First-principles data

tetragonal GaCuRu [#129]; PBEsol; softest optical mode frequency at q = 0 (negative if unstable): 78.39 cm⁻¹
trigonal Zn₃HgMg₂Se₆ [#156]; SevenNet-l3i5 (machine-learned potential); softest optical mode frequency at q = 0 (negative if unstable): 21.85 cm⁻¹
tetragonal Ni₂RhTa [#123]; LDA; formation energy from the elements: -0.48 eV atom⁻¹
cubic spinel germanium nitride, -1.5% uniaxial strain along [111]; r2SCAN; computed band gap: 2.52 eV
Rb2In2PbSn [P4mm]; LDA (remark: doubtful); near-Fermi-level density of states (DOS, window half-width ≈ 0.2 eV): 0.188 states/eV per atom
orthorhombic HfSc₂O₅ [#63]; HSE06; computed minimum direct energy gap: 6.677 eV
tetragonal Ga₂CuAsS₂ [#119], +2% uniaxial strain along [100], other dimensions held; HSE06 (remark: without LO-TO splitting); highest Γ-point phonon frequency: 343 cm⁻¹
Rh2In2Sn [P-3m1]; vdW-DF (remark: without LO-TO splitting); highest Γ-point phonon frequency: 176 cm⁻¹
tetragonal SnGe₇ [#121]; PET-OMat-S (machine-learned potential); mean κ_lat (T = 300 K): 22.34 W/mK; lattice contribution to the thermal conductivity normal to the c axis at 300 K: 23.13 W/mK; c-axis lattice thermal conductivity at 300 K: 20.77 W/mK; orientation-averaged phonon thermal conductivity at 300 K for isotopically pure material: 24.11 W/mK [measured: Ge0.875Sn0.125 (alloy, Fd-3m): thermal conductivity = 5.2 W/(m K) (film, 700 nm, 295 K, Raman thermometry)]
Cd2SnGeN4 [I-4]; PBEsol; elastic modulus C33: 172.2 GPa; elastic modulus C44: 85.49 GPa; ν (Hill average): 0.322; aggregate compressional wave velocity V_P: 5.648 km/s; polycrystalline shear wave velocity: 2.897 km/s; elastic-constant Debye temperature T_D: 399.2 K
trigonal Nb₆CN₂ [#162]; r²SCAN+SOC; volume per atom: 13.7 Å3/atom
Mg4ZnO5 [I4/m]; MACE-MPA-0 (machine-learned potential) (remark: without LO-TO splitting); highest Γ-point phonon frequency: 492 cm⁻¹